Simulation summary

Task: estimate the optB88-vdW result for C15 ZrFe₂ (-2.25% [110] uniaxial strain, lateral dimensions fixed).
Answer: magnetic moment 0.88 Bohr magnetons per atom
In experiments on unstrained ZrFe2 (Fd-3m), the net moment is 1.05 μB/atom (at 4.2 K).

Task: estimate the MACE-MPA-0 (machine-learned potential) result for KScZr₂O₆ (Amm2, #38).
Answer: cell volume per atom 14.8 A^3/atom

Q: What does HSE06@PBE give for HgZn₅Te₆ (Pm, #6)?
A: The calculated energy band gap is 1.56 eV.

Q: What does PBE give for delta-MoN (P6₃mc, #186) (-1% (0001) biaxial strain)?
A: The density of states N(E) averaged over approximately EF ± 0.4 eV is 0.412 states/eV per atom.